Simulation summary

PBE+D3 predicts that BaS2 (space group I4/mmm, #139) (remark: without LO-TO splitting) has a highest Γ-point phonon frequency of 476 cm^-1. Experiment gives BaS2 (C2/c) a highest zone-centre phonon of 474 cm⁻¹ (nanostructure, Raman).

PW91 gives Au4NF (space group P-43m, #215) (at 2.5 GPa) (remark: without LO-TO splitting) a highest Γ-point phonon frequency of 651 cm^-1.

SevenNet-l3i5+D3(BJ) (machine-learned potential) predicts that WMoS2Se2 (space group P3m1) (+4.5% biaxial strain in the (0001) plane) (remark: without LO-TO splitting) has a highest Γ-point phonon frequency of 401 cm^-1.

PET-OMAD-S (machine-learned potential) gives In3NPAs (space group P3m1, #156) (remark: without LO-TO splitting) a highest Γ-point phonon frequency of 483 cm^-1.

PET-OMAD-S (machine-learned potential) gives CaGa2P2 (space group P6_3/mmc, #194) (remark: without LO-TO splitting) a highest Γ-point phonon frequency of 308 cm^-1.

PBEsol gives zinc blende AgI (initial structure: zinc blende) (remark: without LO-TO splitting) a highest Γ-point phonon frequency of 107 cm^-1. When AgI (P63mc) is measured, the highest zone-centre phonon is 112 cm⁻¹ (nanostructure, Raman scattering).

MACE-MPA-0 (machine-learned potential) gives Co4GeSn (space group P-6m2) (remark: without LO-TO splitting) a highest Γ-point phonon frequency of 290 cm^-1.

MACE-MPA-0 (machine-learned potential) predicts that hcp Mg (space group P6_3/mmc, #194) (+1.5% [11-20] uniaxial strain) (remark: without LO-TO splitting) has a highest Γ-point phonon frequency of 223 cm^-1. Experimentally, unstrained Mg (hcp, P63/mmc) has a highest zone-centre phonon of 7.23 THz, or 241 cm⁻¹ (290 K, Γ3+ mode, from force-constant fit to measured phonon data).

r²SCAN+D3(BJ)-ATM predicts that wurtzite GaN (-0.75% (0001) biaxial strain) (remark: without LO-TO splitting) has a highest Γ-point phonon frequency of 709 cm^-1. In experiments on unstrained GaN (P63mc), the highest zone-centre phonon is 692 cm⁻¹ (300 K, inelastic x-ray scattering).

PET-MAD-S 1.6 (machine-learned potential) predicts that AuGaPAs (space group Pm, #6) (remark: without LO-TO splitting) has a highest Γ-point phonon frequency of 362 cm^-1.

PET-OMAD-S (machine-learned potential) predicts that CdMg3S2Se2 (space group P3m1, #156) (remark: without LO-TO splitting) has a highest Γ-point phonon frequency of 357 cm^-1.

MACE-MPA-0 (machine-learned potential) gives wurtzite InN (remark: without LO-TO splitting) a highest Γ-point phonon frequency of 550 cm^-1. In the lab, InN (F-43m) shows a highest zone-centre phonon of 457 cm⁻¹ (film, Raman scattering).

PBE gives Ga2PAs (space group P3m1, #156) (remark: without LO-TO splitting) a highest Γ-point phonon frequency of 353 cm^-1.

PBE+D3(BJ) predicts that GaAlAsSb (space group R3m, #160) (+2% (0001) biaxial strain) (remark: without LO-TO splitting) has a highest Γ-point phonon frequency of 318 cm^-1.

r2SCAN gives Ga2Al2PAs3 (space group P-4m2, #115) (+0.5% (001) biaxial strain) (remark: without LO-TO splitting) a highest Γ-point phonon frequency of 423 cm^-1.

PBE+D3(BJ) gives ReSSe (space group P-3m1, #164) (remark: without LO-TO splitting) a highest Γ-point phonon frequency of 378 cm^-1.